Computed values

Task: estimate the MACE-MPA-0 (machine-learned potential) result for tetragonal TiO2 (titania) [P42/mnm, tetragonal] (lattice fixed to that of SnO2).
Answer: compression modulus 85 GPa
Experimentally, unstrained TiO2 (rutile, P42/mnm) has a bulk modulus of 215 GPa.

Task: estimate the PET-MAD-S 1.6 (machine-learned potential) result for monoclinic Al2TlMg2 [P2/m, monoclinic].
Answer: compression modulus 46 GPa

Q: What does PET-OMat-S (machine-learned potential) give for VW2 [P21/m]?
A: The compression modulus is 255 GPa.

Task: estimate the SevenNet-l3i5 (machine-learned potential) result for CdO [F-43m].
Answer: compression modulus 100 GPa
Experiment gives CdO (Fm-3m) a bulk modulus of 150 GPa (powder, high-pressure X-ray diffraction).

Q: What does HSE06 give for TiB2 [P6/mmm] (on the lattice of CrB2)?
A: The compression modulus is 335 GPa.
Experiment gives unstrained TiB2 (P6/mmm) a bulk modulus of 246 GPa (ceramic, average over several tests, plate impact tests).

Task: estimate the PBEsol result for tetragonal Cu2Nb [I4/mmm, tetragonal].
Answer: compression modulus 175 GPa

Task: estimate the PBEsol result for cubic AlFeRu2 [Fm-3m, cubic] (remark: not the ground state).
Answer: compression modulus 239 GPa

Q: What does PET-OMat-S (machine-learned potential) give for monoclinic AuCuSc3 [P2/m, monoclinic]?
A: The compression modulus is 77 GPa.